Computed values

Formula & Symmetry & System & Theory & Remark & Calculated minimum direct energy gap [eV] & expt. \\
\hline
hexagonal La$_2$O$_2$S & - & -3% [1-100] uniaxial strain & hybrid DFT (HSE06) & - & 4.287 & - \\
NbTa$_3$Y$_4$O$_{16}$ & C2, #5 & keeping the Sc$_4$Ta$_3$NbO$_{16}$ lattice & hybrid DFT (HSE06) & - & 5.005 & - \\
In5GaP4Sb2 & Cm & -0.8% biaxial strain in the (001) plane & MS1 & doubtful: the gap is so narrow that the bands may be crossed or inverted & 0.024 & - \\
cubic NbNaO$_3$ & - & - & PBEsol+U & - & 2.392 & NbNaO3 (Pbcm): smallest direct gap = 4.45 eV (295 K, spectroscopic ellipsometry) \\
YAlCl6 & C2 & +2% biaxial strain in the (001) plane & v2-sregTM & - & 4.661 & - \\
Cd$_2$Mg$_2$Cs$_4$Sb$_3$As & Fmm2, #42 & - & PBE0-1/3 & - & 2.016 & - \\
Al$_4$CdAs$_2$P$_2$S & Pm, #6 & - & HSEsol & - & 2.237 & - \\
monoclinic Ge1 K2 Pb1 S4 Sn1 & No. 8 & - & DFT (r2SCAN) & - & 1.308 & - \\
PtI$_2$Br & C2/c, #15 & +2% biaxial (001) strain at constant perpendicular cell length & DFT (LDA) & doubtful: the gap is so narrow that the bands may be crossed or inverted & 0.060 & - \\
SbAl7P2As6 & Pm & - & hybrid DFT (HSE06) & - & 1.009 & - \\
In$_4$Ge$_4$Te$_3$S & Pm, #6 & - & evGW0@r2SCAN & - & 0.636 & - \\
PtSnTiS$_6$ & P-31c, #163 & - & B3PW91 & - & 2.078 & - \\